{"compound": "SrGa4Se7", "space_group": "C2/c", "method": "MACE-MPA-0+D3(BJ) (machine-learned potential)", "bulk modulus [GPa]": 30}
{"compound": "alpha-PbO2-type MgH2", "system": "started as Pca21", "method": "PET-OMAD-S (machine-learned potential)", "bulk modulus [GPa]": 50, "experiment": "bulk modulus 44 GPa (295 K)"}